Simulation summary

| Crystal | Symmetry | System | experiment | Method | Remark | Result |
|---|---|---|---|---|---|---|
| Al3Ga4InSb8 | R3m, No. 160 | - | - | DFT (PBEsol) | - | C44 25.08 GPa; Hill-averaged Poisson ratio 0.268; hardness (Vickers, empirical estimate) 4.202 GPa; polycrystalline longitudinal elastic wave velocity vl 4.149 km s⁻¹; shear sound speed (polycrystalline) 2.337 km s⁻¹; Debye temperature derived from elastic moduli 250.5 K |
| beta-CuCNS | R3m, No. 160 | - | band gap = 3.6 eV (beta, hexagonal (rhombohedral), powder, UV-visible absorption) | r2SCAN meta-GGA | - | calculated band gap 2.38 eV |
| VTa5 | Cmmm, No. 65 | (010) plane strained biaxially by +0.75% | - | PBEsol+DMFT | - | maximum long-time d-shell magnetic moment in the paramagnetic phase 0.557 μ_B; largest instantaneous d-shell magnetic moment 1.941 μ_B; quasiparticle mass enhancement 1/Z 1.141 |
| Au2Cd3 | R-3m | - | - | MS0 | - | mean atomic volume 18.8 Å3/atom |
| TaScN2O | Ima2, No. 46 | - | - | DFT (PBEsol) | without LO-TO splitting | highest Γ-point phonon frequency 921 cm-1 |
| Ga2Cs2As2O | C2/m, No. 12 | sheared by +2.25% between the [100] and [010] axes | - | HSE06 hybrid DFT | - | calculated band gap 1.65 eV |
| AlPdHfLi | F-43m, No. 216 | - | - | PET-MAD-S 1.6+D3(BJ) (machine-learned potential) | - | mean atomic volume 15.4 Å3/atom |
| Zr3TaC2N2 | P-6m2, No. 187 | in the unit cell of TaNb3C2N2 | - | DFT (PBEsol) | - | calculated band gap 0.00 eV |